Calculated properties

According to DFT-PBEsol, Cl<sub>3</sub>Cr (C2/m) has a total magnetic moment per atom of 0.75 Bohr magnetons per atom. When Cl3Cr (rhombohedral low-temperature phase, R-3) is measured, the saturation moment per atom is 0.75 μB (in a saturating field, 2 K, magnetization). At the r2SCAN0 level, C15 NbCr2 (Fd-3m) shows a total magnetic moment per atom of 1.29 Bohr magnetons per atom. At the BLYP level, EuMg<sub>2</sub>Sb<sub>2</sub> (P-3m1) shows a total magnetic moment per atom of 1.40 Bohr magnetons per atom. As measured, it has a saturation moment per atom of 1.4 μB (trigonal CaAl2Si2-type, single crystal, in a saturating field, 1.8 K, isothermal magnetization up to 5.5 T). At the optB88-vdW level, Heusler GaNi<sub>2</sub>Ti (Fm-3m) shows a total magnetic moment per atom of 0.00 Bohr magnetons per atom. At the r2SCAN+rVV10 level, EuO (Fm-3m) shows a total magnetic moment per atom of 3.48 Bohr magnetons per atom. Experimentally, it has a saturation moment per atom of 3.45 μB. According to r2SCAN0, Sc5Sn3 (P63/mcm) has a total magnetic moment per atom of 0.00 Bohr magnetons per atom. At the r2SCAN0 level, rutile-type F<sub>2</sub>Mn (remark: in its own antiferromagnetic order) shows a total magnetic moment per atom of 0.00 Bohr magnetons per atom. According to PBE0, Eu2ZnGe2OS6 (P-421m) has a total magnetic moment per atom of 1.17 Bohr magnetons per atom.